Simulation summary

Crystal; Symmetry; System; Theory; Remark; Result; experiment
CaNiSi2O6; C2/c; -; HSEsol; -; maximum local spin moment 1.746 μB; -
rhombohedral Hf₂Zr₃N₅; R3̄m; -; PBE; -; "unit-cell parameter a 3.233 Å; c 39.60 Å; mass density 9.737 g/cm3; mean NN distance 2.272 Å; shortest center-to-vertex distance in the Zr coordination polyhedron 2.289 Å; largest Zr–ligand distance in the first coordination shell 2.320 Å"; -
cubic Laves phase CaPd₂; -; -; PBEsol; without LO-TO splitting; highest Γ-point phonon frequency 258 cm⁻¹; -
cubic TiMo; Pm3̄m; -; WC; -; "DOS near EF (about ±0.2 eV) 1.765 states/eV per atom; average vF 4.176 10⁵ m/s"; -
monoclinic Cr₃Sn₂O₉; Cc; -; PBE+U; -; volume per atom 15 Å³ per atom; -
orthorhombic AlGa₂N₃; Imm2; -; SevenNet-l3i5 (machine-learned potential); -; volume per atom 11 Å³ per atom; -
rhombohedral ZrSiC₂; R3m; -; PBEsol; -; minimum optical phonon frequency ω_min at the Γ point (imaginary modes negative) 128.5 cm⁻¹; -
rhombohedral HfWCSi; R3m; -; r²SCAN; -; "DOS near EF (about ±0.2 eV) 0.346 states/eV per atom; average vF 4.051 10⁵ m/s"; -
Ag; Fm-3m; -; PBE; -; volume per atom 18 Å³ per atom; volume 16.87 Å³/atom (diffraction)
D022 VNi₃; -; P = 8 GPa; PBE; -; change in cell volume -3.405 %; -
monoclinic Ti₃NbB₄; Pm; -2.4% equibiaxial strain in (010); PBE; -; "unit-cell parameter a 4.503 Å; unit-cell edge length b 3.100 Å; c 5.991 Å; mass density 5.556 g/cm3; mean NN distance 2.084 Å; shortest center-to-vertex distance in the Nb coordination polyhedron 2.352 Å"; -
monoclinic GeSi₂O₆; C2; +2% equibiaxial strain in (001); PBE; doubtful; directional harmonic mean hole mass ⟨1/mh*⟩⁻¹ 3.550 m_e; -
hexagonal WMo₃Se₈; P6̄m2; -; PBE; -; calculated lowest direct band-gap energy E_dir 1.295 eV; -
rhombohedral Zn₂SnHfO₆; R3; -; PBEsol; doubtful; directional harmonic mean hole mass ⟨1/mh*⟩⁻¹ 4.591 m_e; -
cubic Cs₂SnBr₆; Fm3̄m; keeping the Cs₂SnI₆ lattice; HSEsol; -; calculated bandgap 2.8 eV; -
orthorhombic TiTaNb₂Ru₄; Amm2; -; PBEsol; -; "unit-cell parameter a 4.301 Å; unit-cell edge length b 6.559 Å; c 8.588 Å; mass density 11.23 g/cm3; mean NN distance 2.655 Å"; -